formula; space group; experimental value; method; result
tetragonal Rb2SnSrTe4; I-42m; -; r²SCAN; E_f -1.12 eV per atom
9R-BaMnO3; -; volume = 12.93 Å³/atom (diffraction); r²SCAN; average volume per atom 12.9 Å³/atom
Ag2HgSnTe2S2; C2; -; r²SCAN; average volume per atom 28.8 Å³/atom
tetragonal BiGa2S4; P4/nnc; -; derived from AMSET without the carriers' screening of phonons (r²SCAN's bands fitted to HSE06's, with spin-orbit coupling), and from the phonons' Boltzmann equation (r²SCAN+rVV10); peak n-type ZT at 900 K with the lattice thermal conductivity scaled from 300 K 0.052